Calculated properties

With HSE06 hybrid DFT, we obtain for tetragonal ordered Ba0.5Ca0.5ZrO3 (P4/mmm) a calculated band gap E_g of 4.79 eV. Calculations on trigonal HgMn3Se3Te (P3m1) (spins alternating (11-20) planes) with DFT (PBEsol) yield a net spin moment of 0.00 μ_B/atom. Calculations on Ru3Co2Si5 (R-3m) with r2SCAN meta-GGA yield an electronic density of states near the Fermi level (within about 0.2 eV) of 0.341 states/eV per atom, a spin polarization ratio near the Fermi energy of 63.97 % and a maximum spin magnetic moment on a single atom of 0.931 Bohr magnetons. Calculations on Pd5AuBi (P4/mmm) with SCAN yield an E_form of -0.12 eV atom⁻¹. Calculations on orthorhombic PdAu2 (Cmmm) with MVS yield an electronic density of states near the Fermi level (within about 0.4 eV) of 0.328 states/eV per atom. With r2SCAN meta-GGA, we obtain for cubic Hf3Sn (Pm-3n) an average volume per atom of 21.6 Å³ per atom. With MEAM (force field), we obtain for tetragonal Co3Ni2 (P4/mmm) (+2.25% biaxial strain in the (110) plane) an average volume per atom of 11.2 Å³ per atom. With DFT (PBEsol), we obtain for zincblende BN an average high-frequency dielectric constant of 4.632, a n_avg (long-wavelength limit, mean over directions) of 2.152 and a refractive index difference n_e − n_o of 0.000. In experiments on it, the electronic permittivity is 4.5 and the refractive index is 2.12 (cubic). In experiments on BN (hexagonal layered (hBN), P63/mmc), the size of the birefringence is 0.9 (single crystal, at 250 nm, optically negative, imaging spectroscopic ellipsometry). With r2SCAN meta-GGA, we obtain for tetragonal Ta2Ni (I4/mmm) (on the lattice of Ta2Pt) a C44 of 50.18 GPa. Calculations on AgFeSnSe4 (Imma) with HSEsol yield a net spin moment of 0.14 μ_B/atom. Calculations on monoclinic NbW2Mo4 (C2/m) with r2SCAN meta-GGA yield an average volume per atom of 16.1 Å³ per atom. Calculations on orthorhombic Ti3TaCo4Al4 (Pmm2) (+1% biaxial strain in the (001) plane) with r2SCAN meta-GGA yield a calculated band gap E_g of 0.00 eV. With PET-MAD-S 1.6 (machine-learned potential), we obtain for tetragonal SnHgSe2 (I-42d) (remark: without LO-TO splitting) an ω_max(Γ) of 155 cm^-1. Calculations on tetragonal Al4GaN4As (I-4m2) with PET-MAD-S 1.6 (machine-learned potential) yield an average volume per atom of 12.5 Å³ per atom. Calculations on rhombohedral MgGa2SiO6 (R3) with r2SCAN meta-GGA yield an average electron effective mass of 0.34 m₀. With DFT (PBEsol), we obtain for hexagonal ordered Ta0.5Nb0.5C (P-6m2) (at 5 GPa) a calculated band gap E_g of 0.00 eV.